First-principles data

When ordered PbS0.75Te0.25 (space group C2/m) (uniaxial strain ∥ [100]: +1.5%) is calculated with revM06, the calculated VBM–CBM gap is 2.14 eV.
When InCo4Sc5 (space group P4/mmm) is calculated with PET-OMat-S (machine-learned potential), the lowest zone-center optical phonon frequency (negative if imaginary) is 51.54 1/cm.
We ran r²SCAN+SOC on SrCaIrPtSn4 (space group Amm2) and found that its calculated VBM–CBM gap is 0.00 eV.
We ran DFT-r2SCAN on BiInO3 (space group Pna21) (+0.75% biaxial strain in the (100) plane) and found that its a-axis lattice constant is 5.936 Å, its unit-cell edge length b is 5.680 Å, its length of lattice vector c is 8.479 Å, its calculated density is 8.639 g/cm³, its mean nearest-neighbor separation is 2.162 Å and its shortest O–X distance (X in the first shell) is 2.146 Å. Experiment gives BiInO3 (Pna21) a = 5.955, b = 5.602, c = 8.386 Å (diffraction, on the paper's own axes).
When CrFe2ZnO6 (space group R3) is calculated with DFT-r2SCAN (remark: doubtful: it includes the strain energy of another functional's geometry), the formation energy per atom is -1.67 eV/atom.
We ran MACE-MPA-0 (machine-learned potential) on Bi3Cu3Ag (space group I4mm) and found that its compression modulus is 45 GPa.
We ran MN15-L on AlNaSe2 (space group I-42d) and found that its electron effective mass is 0.26 m₀.
When wurtzite-derived Mg2PN3 is calculated with DFT-HSE06, the calculated VBM–CBM gap is 5.13 eV. In the lab, it shows a band gap of 5.3 eV (powder, N K-edge X-ray emission and absorption spectroscopy).